DFT results

Within optB88-vdW, tetragonal perovskite potassium niobium oxide (uniaxial [001] strain of -1.5%) is found to have a lowest Γ-point phonon frequency excluding acoustic modes (imaginary reported as negative) of -169.6 cm⁻¹.

Mo4IrPt3 (Amm2) was studied in OFR2, where its atomic volume equals 14.9 Å³ per atom.

Within rVV10, monoclinic ZrHfS$_2$Te$_2$ (No. 8) (biaxial ε$_∥$ = -1%, (100) plane) is found to have a lowest Γ-point phonon frequency excluding acoustic modes (imaginary reported as negative) of 61.28 cm⁻¹.

2H-tungsten(IV) selenide (+3% shear, axes [11$\bar{2}$0] and [0001]) was studied in optB88-vdW, where its theoretical bandgap equals 0.99 eV. When unstrained WSe2 (P63/mmc) is measured, the band gap is 1.35 eV (295 K, optical absorption and photoresponse).

Within DFT-PBEsol, monoclinic Pb$_3$Sn$_3$C$_4$Ge$_2$ (No. 8) is found to have a polycrystalline P-wave velocity of 4.134 km s⁻¹, a transverse elastic wave velocity in the polycrystal of 2.284 km s⁻¹ and a Debye temperature derived from elastic moduli of 275.5 K.

B4NPAs2 (Pm) was studied in vdW-DF3-opt2 (remark: doubtful: it includes the strain energy of another functional's geometry), where its formation energy from the elements equals -0.08 eV/atom.

trigonal SnHf$_2$S$_2$Se$_4$ (No. 156) was studied in r2SCAN+D3(BJ), where its lowest Γ-point phonon frequency excluding acoustic modes (imaginary reported as negative) equals 17.39 cm⁻¹.

Within DFT-HSE06, ScAgTe2 (P-421m) is found to have a theoretical E$_g$^dir of 1.058 eV.